Computed values

PET-OMAD-S (machine-learned potential) predicts that the barium germanide Ba3Ge2 (space group P43212) has a second-order elastic constant C44 of 20.62 GPa, a νH of 0.273, a vL (polycrystal) of 3.032 km/s, a polycrystalline shear wave velocity of 1.695 km/s and a Debye characteristic temperature from elastic data of 175.3 K. r2SCAN predicts that the barium titanium lead oxide Ba2TiPbO6 (space group P4/mmm) (under 10 GPa pressure) has a volume per atom of 13.4 Å³ per atom. PBEsol predicts that corundum-type diindium trioxide (uniaxial strain ∥ [0001]: -1.5%) (remark: doubtful) has a hole conductivity effective mass (directional harmonic mean) of 3.024 m₀. PET-OMat-S (machine-learned potential) predicts that MgAuP (space group P-62m) (remark: without LO-TO splitting) has a highest Γ-point phonon frequency of 299 cm^-1. PBE predicts that AlN (space group F-43m) (at 3 GPa) has a crystal density of 3.238 g/cm3, a nearest-neighbor distance averaged over all atoms of 1.897 Å and a minimum distance from Al to any other atom of 1.897 Å. Measurements on AlN (phase not stated) at ambient pressure find a density of 3.26 g/cm³ (298 K, hexagonal). PBEsol gives the Fe-Pt compound Fe13Pt3 (space group P4/mmm) (lattice fixed to that of Fe13Co3) a nearest-neighbor distance averaged over all atoms of 2.392 Å and an average of the 8 shortest interatomic distances from the Pt site of 2.446 Å. RPBE+U gives smithsonite (ZnCO3) (space group R-3c) a volume per atom of 9.7 Å³ per atom. Measurements on it find a volume of 9.39 Å³/atom (diffraction). B3PW91 gives 3C-carborundum (under 10 GPa pressure) a theoretical band gap of 2.95 eV. When SiC (cubic, F-43m) at ambient pressure is measured, the band gap is 2.39 eV (300 K). SevenNet-0 (machine-learned potential) predicts that the lanthanum lutetium aluminum oxide LaLuAl2O6 (space group Imm2) has a ΔEf of -3.33 eV per atom. PET-OMat-S (machine-learned potential) predicts that RuCoSi4 (space group R-3m) (remark: without LO-TO splitting) has a highest Γ-point phonon frequency of 335 cm^-1. PBE gives BaSrNbO4 (space group I4mm) a crystal density of 5.758 g/cm3, a nearest-neighbor distance averaged over all atoms of 2.207 Å, a unit-cell parameter a of 4.095 Å, a c of 13.13 Å and an average of the 6 shortest interatomic distances from the Nb site of 2.056 Å. PBEsol predicts that K2NiF4 (space group I4/mmm) has a volume per atom of 14.8 Å³ per atom. In experiments on it, the volume is 14.99 Å³/atom (diffraction). PW91 predicts that the zirconium tantalum germanide ZrTaGe2 (space group Pmm2) has a density of states within about 0.2 eV of the Fermi energy of 0.493 states/eV per atom and a mean Fermi speed of 5.452 10⁵ m/s. PET-OMat-S (machine-learned potential) predicts that the Mn-Fe-Ni compound MnFeNi (space group I4mm) (under uniaxial strain of +2.25% in the [001] direction, other dimensions fixed) (remark: not the ground state) has an energy relative to the unstrained structure of 3.258 meV per atom and a uniaxial normal stress (compression negative) of 4.515 GPa. HSE06 predicts that an atomically thin sheet of tungsten molybdenum sulfide WMo2S6 has a CBM depth below vacuum of 4.18 eV. BLYP gives trigonal caesium antimony chloride (space group P321) (-0.75% biaxial strain parallel to (11-20)) a hole conductivity effective mass (directional harmonic mean) of 0.999 m₀. PBE+D3(BJ) gives CdCl2-type anhydrous magnesium chloride (-1.2% biaxial strain parallel to (0001)) a theoretical direct gap Eg,dir of 5.758 eV. Measurements on unstrained MgCl2 (R-3m) find a band gap of 9.2 eV. PBEsol predicts that β-lanthanum metal has a bulk modulus B of 26 GPa. As measured, it has a bulk modulus of 23.1 GPa (fcc). LDA predicts that NbVO5 (space group Cm) has a me* of 1.21 m₀. PBEsol gives Fe5Co3 (space group Im-3m) (-1.5% biaxial strain in the (111) plane) a net magnetization of 2.27 μ_B/atom. PBE predicts that Cu2CdSnO4 (space group C2/m) (-0.75% biaxial strain in the (001) plane) has a longest Cu–neighbour distance in the first coordination sphere of 1.866 Å and a lattice strain perpendicular to the (001) planes of 0.802 %. PBEsol predicts that KLaZrNbO6 (space group F-43m) has a unit-cell parameter a of 8.123 Å, a crystal density of 5.678 g/cm3 and a nearest-neighbor distance averaged over all atoms of 2.176 Å. AM05 gives ZrO2 (space group P42/nmc) a theoretical band gap of 3.99 eV. Experiment gives it a band gap of 5.8 eV (tetragonal). rSCAN predicts that InAl2BN4 (space group Pm) has a hole conductivity effective mass (directional harmonic mean) of 0.691 m₀. TPSS gives the magnesium hafnium oxide MgHf2O5 (space group Cmcm) (lattice fixed to that of MgTi2O5) a theoretical band gap of 5.35 eV. PBEsol predicts that the indium mercury oxide In3Hg5O4 (space group Cm) has a density of states within about 0.4 eV of the Fermi energy of 0.262 states/eV per atom. SevenNet-0 (machine-learned potential) predicts that YHF (space group F-43m) has a lowest zone-centre optic mode frequency (negative when imaginary) of 229.3 cm^-1. PET-OMAD-S (machine-learned potential) predicts that LiAg7 (space group Fm-3m) (on the lattice of LiPt7) has a GH of 56.20 GPa, a VRH-averaged elastic modulus E of 152.3 GPa, a second-order elastic constant C11 of 217.2 GPa, a second-order elastic constant C12 of 154.6 GPa, a second-order elastic constant C44 of 83.11 GPa and a νH of 0.355. r2SCAN predicts that marcasite-type ruthenium diphosphide (space group Pnnm) (remark: without LO-TO splitting) has a highest Γ-point phonon frequency of 506 cm^-1. PET-OMat-S (machine-learned potential) gives ScNiSb (space group F-43m) (on the lattice of LuNiSb) a GH of 55.81 GPa, a VRH-averaged elastic modulus E of 134.1 GPa, a second-order elastic constant C11 of 149.6 GPa, a second-order elastic constant C12 of 37.61 GPa, a second-order elastic constant C44 of 55.68 GPa and a νH of 0.202. PBEsol predicts that Ga6PN5 (space group P31m) (+0.5% biaxial strain parallel to (0001)) has a volume per atom of 12.7 Å³ per atom. PET-OMat-S (machine-learned potential) gives the Pd-Ag-Cu-Sn compound Pd2Ag7Cu3Sn4 (space group Pm) (uniaxial strain ∥ [001]: -3.6%) an energy relative to the unstrained structure of 3.803 meV per atom and a uniaxial normal stress (compression negative) of -1.811 GPa.